Within r2SCAN+U, with Dy³⁺ and U = 5 eV, CsDyCdSe3 in Cmcm (at the r2SCAN+rVV10 geometry) is found to have a calculated bandgap of 2.23 eV. Experiment gives it a band gap of 2.51 eV (single crystal, (001) face).

åkermanite (dicalcium magnesium disilicate) was studied in B3LYP, where its elastic constant C33 equals 154 GPa, its elastic constant C44 equals 20.0 GPa and its elastic constant C66 equals 64.4 GPa. Measurements on it find a C33 of 151 GPa (295 K, piezoelectric resonance), a C44 of 30 GPa (295 K, piezoelectric resonance) and a C66 of 54 GPa (295 K, piezoelectric resonance).

gallium bromide (GaBr3) in P21/c was studied in GGA-PBEsol, where its enthalpy of formation equals -0.78 eV/atom. Experimentally, GaBr3 (phase not stated) has a formation enthalpy of -92.4 kcal/mol, or -1 eV/atom (298 K).

Within GGA-PBE, Cs2ZnSn3Se8 in P212121 (remark: it relaxed far from the starting structure) is found to have a lattice constant a of 7.934 Å, a b lattice parameter of 13.743 Å and a c lattice constant of 18.918 Å. Experimentally, it has a = 7.815, b = 12.653, c = 18.375 Å (293 K, diffraction, on the paper's own axes).

Na3Sn2ClF6 in R-3c was studied in r2SCAN+D4, where its atomic volume equals 16.7 Å³/atom.

V2AlC MAX phase in P63/mmc was studied in r2SCANh, where its shear modulus (isotropic average) equals 140 GPa, its isotropic modulus of elasticity E equals 339 GPa, its ν (polycrystalline) equals 0.210, its elastic constant C11 equals 366 GPa, its elastic constant C12 equals 97.1 GPa and its elastic constant C13 equals 120 GPa. Measurements on V2AlC (P63/mmc) find a shear modulus of 116 GPa (polycrystal, ultrasonic speeds of sound), a Young's modulus of 283 GPa (211 MAX phase) and a Poisson's ratio of 0.2 (211 MAX phase).

Within r2SCAN0, KY(TeO3)2 in Pnma is found to have a calculated direct band gap of 5.27 eV.

delafossite LaCuO2 was studied in RPBE, where its atomic volume equals 18.9 Å³/atom. In experiments on it, the volume is 18.10 Å³/atom (diffraction).

Within r2SCAN+D3, half-Heusler TiCoSb in F-43m is found to have an atomic volume of 16.4 Å³/atom.

AuGa2 in Fm-3m was studied in r2SCAN+D3, where its atomic volume equals 18.6 Å³/atom. Measurements on AuGa2 (Fm-3m) find a volume of 18.57 Å³/atom (diffraction).

rocksalt sodium hydride was studied in r2SCAN+rVV10, where its calculated direct band gap equals 5.25 eV.

Within HSE, antifluorite dimagnesium stannide in Fm-3m (at the r2SCAN geometry) (remark: on the structure from r²SCAN) is found to have an ε_inf of 15.7. As measured, Mg2Sn (Fm-3m) has an electronic permittivity of 15.5.